Calculated properties

crystal, space group, case, theory, remark, result, observed
Fe2InMn, No. 225, -, r²SCAN, not the ground state, calculated band gap 0.00 eV, -
AgGa2NaS4, No. 82, -, vdW-DF3-opt2, -, electron band mass 0.19 m_e, -
GaPdRuZn, No. 47, -, BEEF-vdW, -, mean density of states in a window of roughly ±0.2 eV centred on EF 0.407 states/eV per atom; mean Fermi speed 4.788 10⁵ m/s; direction-averaged Drude plasma frequency 4.803 eV; orientation-averaged ρλ product 13.29 10⁻¹⁶ Ω m², -
Ga4Sb2SeSn, No. 121, -, DFT-LDA, -, formation energy -0.18 eV per atom, -
rhombohedral InSe, -, "-3% biaxial strain in (0001), no Poisson relaxation", DFT-LDA, -, calculated minimum vertical band gap 0.621 eV, "unstrained InSe (rhombohedral, R3m): smallest direct gap = 1.35 eV"
infinite-layer CaCuO2, -, uniaxial strain ε = -0.75% along [110], r²SCAN, without LO-TO splitting, highest Γ-point phonon frequency 612 1/cm, "CaCuO2 (infinite-layer, P4/mmm): highest zone-centre phonon = 573 cm⁻¹ (film, 300 K, infrared reflectivity)"
Cu2Pd3, No. 166, at p = 8 GPa, PBEsol+DMFT, -, calculated band gap 0.00 eV, -
Br6KSn2Tl, No. 146, -, vdW-DF-cx, doubtful: it relaxed to a cell whose proportions differ from the given one's by over 8%, vL (polycrystal) 2.196 km s⁻¹; polycrystalline transverse sound velocity 0.786 km s⁻¹; θD from elastic constants 80.30 K, -
CsHgKTe, No. 216, -, MS-B86bl, doubtful, electron band mass 0.42 m_e, -
Co2FeMnNi6, No. 6, -, AM05, -, mean density of states in a window of roughly ±0.4 eV centred on EF 1.347 states/eV per atom; spin polarization around the Fermi energy -39.91 %; maximum spin magnetic moment on a single atom 2.411 μB, -
AuClI2Rb4, No. 10, -, GGA-PBEsol, -, volume per atom 42.9 Å^3/atom, -
IrRuSi2, No. 31, -, PET-OMat-S (machine-learned potential), without LO-TO splitting, highest Γ-point phonon frequency 443 1/cm, -
Ti5Ga, Cmmm, -, GGA-PBEsol, -, formation energy -0.22 eV per atom, -
Mo8Pd, No. 139, keeping the Nb8Pd lattice, r2SCAN+SOC, -, calculated band gap 0.00 eV, -
Zn2SiGeSb4, I-4, -, r²SCAN, -, reciprocal of the direction-averaged inverse hole effective mass 0.083 m_e; maximum phonon frequency at Γ (simulation cell) 332.2 1/cm; formation energy referenced to the I-42d phases of ZnGeSb2 and ZnSiSb2 0.081 meV/atom, -
GeSiW, No. 123, -, HISS+SOC, -, calculated band gap 0.00 eV, -
CH2P4, No. 1, -, rVV10, -, polycrystalline shear modulus in the Voigt-Reuss-Hill approximation 3.91 GPa; E_Hill 10.41 GPa; ν (Hill average) 0.330, -
C2SiTi, No. 160, -, DFT-LDA, -, polycrystalline shear modulus in the Voigt-Reuss-Hill approximation 66.10 GPa; E_Hill 178.9 GPa; C11 368.5 GPa; C12 122.6 GPa; C13 109.3 GPa, -
AsBe2Na2Sb, No. 187, 1/1 superlattice, r2SCAN+D3(BJ), -, reciprocal of the direction-averaged inverse hole effective mass 0.306 m_e; maximum phonon frequency at Γ (simulation cell) 629.6 1/cm, -
Br2CaO4, No. 68, keeping the SrO4Br2 lattice, HSE06+D3, -, calculated band gap 3.67 eV, -
LiO6Sc2Ta, No. 146, -, r²SCAN, without LO-TO splitting, highest Γ-point phonon frequency 749 1/cm, -
tetragonal C2Y, -, "+2% biaxial strain in (001), no Poisson relaxation", SOGGA, -, calculated band gap 0.00 eV, "unstrained C2Y (CaC2 type (C11a), body-centred tetragonal, I4/mmm): band gap = 0 eV (a metal, no gap)"
BMg3N3, No. 123, under biaxial strain of -3% in the (001) plane, PET-MAD-S 1.6 (machine-learned potential), -, total energy per atom referenced to zero strain 18.95 meV/atom; mean in-plane normal stress in the tension-positive convention -10.10 GPa, -
perovskite LaO3Y, -, "+2.4% biaxial strain in (001), no Poisson relaxation", DD-r2SCANH, -, calculated minimum vertical band gap 7.260 eV, -